C15 LaOs2 (Fd-3m): calculated and measured properties

Volume. Calculations give 18.73 Å³/atom with PBEsol, 19.13 Å³/atom with PET-MAD-S 1.6 (machine-learned potential), 18.88 Å³/atom with HISS, 18.96 Å³/atom with HSE06, 19.2 Å³/atom with r2SCAN, 18.78 Å³/atom with revTPSS, 19.42 Å³/atom with PBE, 19.49 Å³/atom with PET-OMat-S (machine-learned potential), 18.39 Å³/atom with LDA, 18.73 Å³/atom with PBEsol+U, 19.38 Å³/atom with MACE-MPA-0 (machine-learned potential) and 18.99 Å³/atom with r²SCAN+rVV10. Measurements give 19.29 Å³/atom (diffraction).

Band gap. Calculations give 0.00 eV with PBEsol, 0.00 eV with HSE06, 0.00 eV with LDA, 0.00 eV with r2SCAN, 0.00 eV with PBE, 0.00 eV with r²SCAN+rVV10, 0.00 eV with PBEsol+SOC, 0.00 eV with PBEsol+U, 0.00 eV with revTPSS, 0.00 eV with WC, 0.00 eV with HISS, 0.00 eV with LDA+SOC and 0.00 eV with v2-sregTM. Experiment gives 0 eV (C15, a metal, no gap).

Lattice constant a. Calculations give 7.66 Å with PBEsol. Measurements give 7.737 Å (C15).